Lu2Zn4HfO4S5 (C222), neutral O vacancy, O-rich
functional: DFT-r2SCAN
E_f: 6.69 eV

CaY(BO₃)(CO₃) (P2/c), site: Ca
functional: an estimate of Ce³⁺'s light (PBEsol ΔSCF and a learned potential's force constants, scaled to measurement)
estimated photon energy of 5d → 4f emission from trivalent cerium: 3.24 eV

Ba2InSb2F (P212121), (001) surface
functional: r²SCAN+rVV10
surface formation energy: 0.69 J/m2

magnetoplumbite-type lead hexaaluminate
functional: DFT-r2SCAN
crystal density: 4.69 g/cm3
energy above the lowest-energy combination of other phases: 5 meV per atom
E_coh: 6.30 eV per atom
expt.: density 4590 kg/m³

RbLa₄As₂Te₃ (P6₃/mmc)
functional: DFT-r2SCAN
average volume per atom: 34.8 Å³ per atom

RbZn₂GaSe₃S (C2/c)
functional: DFT-r2SCAN
crystal density: 4.49 g/cm3
energy above the lowest-energy combination of other phases: 23 meV per atom
E_coh: 3.14 eV per atom

Mg15NiSn16P32 (P-4)
functional: r²SCANh
crystal density: 3.48 g/cm3
energy above the lowest-energy combination of other phases: 25 meV per atom

Sr6Ta5O18 (R-3)
functional: DFT-r2SCAN
crystal density: 7.40 g/cm3
energy above the lowest-energy combination of other phases: 11 meV per atom
E_coh: 6.80 eV per atom
electronic DOS g(E_F): 0.11 per eV per atom

ScNbFeAl3 (R3m), (10-11) surface
functional: DFT-r2SCAN
surface formation energy: 1.64 J/m2

CuRu2O6 (P-1)
functional: r²SCAN+U
remark: the magnetic order is undecided
maximum local magnetic moment: 1.29 μ_B
J_s: 0.00 T
E(lowest non-FM order) − E(FM): -186 meV per magnetic atom

MgGa₂SiP₄ (Pmn2₁)
functional: G0W0 with the Wannier-Mott model (from r²SCAN)
remark: with the binding by the Wannier-Mott model
theoretical G0W0+BSE optical gap: 2.42 eV
energy of the lowest-lying direct excitonic state at the G₀W₀+BSE level: 2.42 eV

Na8As2S (C2/m)
functional: DFT-HSE06
theoretical band gap E_g: 0.86 eV